{"compound": "ordered Sc₀.₇₅In₀.₂₅N", "space_group": "Cmmm, no. 65", "system": "biaxial ε∥ = -2.4%, (001) plane", "method": "LDA", "computed band gap [eV]": 0.5}
{"compound": "NaSbTe2", "space_group": "P3m1", "method": "HSE06@PBE", "computed band gap [eV]": 0.7, "measured": "NaSbTe2 (alloy, Fm-3m): band gap 0.47 eV"}
{"compound": "TiZrSi₂O₈", "space_group": "P1, no. 1", "method": "r2SCAN0", "computed band gap [eV]": 6.9}
{"compound": "InI", "space_group": "Cmcm, no. 63", "method": "HSE06", "computed band gap [eV]": 1.3}